Simulation summary

Within HSE, tetragonal calcium cobalt oxide (Ca<sub>2</sub>Co<sub>2</sub>O<sub>5</sub>) (P4/mmm) (remark: not the ground state; doubtful) is found to have a volume per atom of 11.4 Å3/atom. When Ca2Co2O5 (Pbcm) is measured, the volume is 12.01 Å³/atom (300 K, diffraction).
Within r²SCANh, scheelite-type LaAsO<sub>4</sub> is found to have a calculated bandgap of 6.10 eV.
monoclinic copper chromium oxide (Cu<sub>2</sub>Cr<sub>2</sub>O<sub>7</sub>) (C2/m) was studied in SevenNet-0 (machine-learned potential) (remark: doubtful: it relaxed to a cell whose proportions differ from the given one's by over 8%; without LO-TO splitting), where its maximum zone-center phonon frequency (no LO-TO splitting) equals 742 cm^-1.
Within GGA-PBEsol, cubic CrFe<sub>4</sub>Rh intermetallic (F-43m) (+2.25% biaxial strain in the (001) plane, other dimensions held) (remark: doubtful) is found to have a mean nearest-neighbour distance of 2.452 Å, a shortest center-to-vertex distance in the Cr coordination polyhedron of 2.708 Å and a maximum first-shell bond length around chromium of 2.861 Å.